## GaGeTe (R-3m), sheet, 1 layer
PBE+D3(BJ) results
calculated smallest direct gap: 0.980 eV

## gallium aluminum oxide (GaAlO3) (#31), (100) slab, t_film = 7.7 Å
HSEsol results
remark: doubtful: the cells may differ in a second way, such as a distortion that only some of them made, so their differences needn't come from the stated change
calculated smallest direct gap: 4.263 eV
measured: GaAlO3 (alloy, R-3c): band gap 6.45 eV (film, XPS energy-loss onset)

## Cd2Zn2Se3Te (#8)
DFT-r2SCAN results
calculated smallest direct gap: 0.880 eV

## alpha-As2Te3 (C2/m), sheet, 2 layers
HSE06@PBE results
calculated smallest direct gap: 0.970 eV
measured: bulk As2Te3 (C2/m): band gap 1.0 eV (298 K)

## TiO2-II, (001) slab, t_film = 4.9 Å
DFT-HSE06 results
calculated smallest direct gap: 3.989 eV
measured: bulk TiO2 (anatase, I41/amd): smallest direct gap 3.5 eV

## Sb4S3Se3 (#6), nanosheet, 2 ML
GLLB-SC results
calculated smallest direct gap: 1.967 eV
measured: Sb4S3Se3 (alloy, Pnma): band gap 1.33 eV (nanostructure, optical absorption)

## CdZn2S2Se (#44), (100) slab, t_film = 3.9 Å
HSE06@PBE results
calculated smallest direct gap: 3.340 eV

## Si2CN4 (#41), (100) slab, t_film = 13.8 Å
DFT-PBEsol results
calculated smallest direct gap: 3.737 eV

## Bi2SbAsSeTe5 (#6), nanosheet, 1 ML
r2SCAN+rVV10 results
calculated smallest direct gap: 0.915 eV

## cubic Ca2Si, (111) slab, t_film = 8.3 Å
r2SCAN+D3(BJ) results
calculated smallest direct gap: 1.145 eV
measured: bulk Ca2Si (Pnma): band gap 0.9 eV (298 K, from conductivity slope or optical absorption edge, not stated which)

## 4H-Ge, (0001) slab, 20.0 Å thick hydrogen-passivated film
HSEsol results
calculated smallest direct gap: 0.564 eV

## zinc-blende BP (F-43m), (110) surface, 9.6 Å film
HSE06@PBE results
calculated smallest direct gap: 2.328 eV
measured: BP (F-43m): smallest direct gap 4.25 eV (film, photo- and electroreflectance)

## MoSeTe (P-3m1), sheet, 1 layer
GLLB-SC results
calculated smallest direct gap: 1.952 eV

## Ta2O5 (Cmmm)
DFT-PBEsol results
calculated smallest direct gap: 2.701 eV
measured: Ta2O5 (Amm2): band gap 4.0 eV (powder, diffuse reflectance)

## potassium zinc phosphide (K4ZnP2) (#166), (11-20) slab, t_film = 8.4 Å
HSE06@PBE results
calculated smallest direct gap: 0.931 eV

## hafnium oxide (HfO2) (#61), (001) slab, t_film = 5.0 Å
HSE06@PBE results
calculated smallest direct gap: 4.916 eV
measured: bulk HfO2 (monoclinic, P21/c): smallest direct gap 5.61 eV (powder, 300 K, diffuse reflectance)